{"compound": "potassium fluoroboratoberyllate (KBe₂(BO₃)F₂)", "space_group": "R32", "method": "HSE06 hybrid DFT", "calculated Eg^dir [eV]": 8.39, "experimental value": "optical gap 8.43 eV (UV absorption edge)"}